Computed values

LiGaSi2O6 (C2/c), (001) surface, 7.4 Å film by hybrid DFT (HSE06) → ionization potential (IP) 7.32 eV
F₂MgMnO₈P₂V (P-1), neutral vanadium self-interstitial, supercell of 30 atoms by revPBE0 → calculated E_LUMO − E_HOMO 2.454 eV, total magnetic moment per cell 17 μ_B, maximum atom-resolved spin moment 4.608 μ_B
Cd₃S₄Se₂Zn₃ (Cm) by hybrid DFT (HSE06) → a-axis lattice constant 17.64 Å, unit-cell parameter b 4.041 Å, c-axis lattice parameter 8.173 Å, crystal density 4.801 g/cm^3, nearest-neighbor distance averaged over all atoms 2.417 Å, lattice parameter β (conventional cell) 103.4 degrees
BiClO₂Sr (P2₁/m), neutral O-site vacancy (VO) (3-fold site), supercell of 30 atoms by r2SCAN+D3(BJ) → calculated largest gap near E_F 2.053 eV, calculated E_LUMO − E_HOMO 2.053 eV [experiment: undoped BiClO2Sr (Cmcm): band gap = 3.5 eV (powder)]